* Ga$_{2}$AlScN$_{4}$ in R3m: PBE cell volume per atom 9.9 Å^3/atom
* gallium monosulfide (GaS) in P6$_{3}$mc: HSE06@PBE calculated E$_{g}$^dir 2.506 eV; vs measured: GaS (P63/mmc): smallest direct gap 3.05 eV
* scandium orthoborate (ScBO$_{3}$) in R-3c, cell parameters taken from GaBO$_{3}$: PBE mean distance to the closest neighbouring atom 1.495 Å, average nearest-neighbor distance at the 6-coordinate Sc site 2.037 Å
* NbLiS$_{3}$ in R3c: r2SCAN cell volume per atom 19.5 Å^3/atom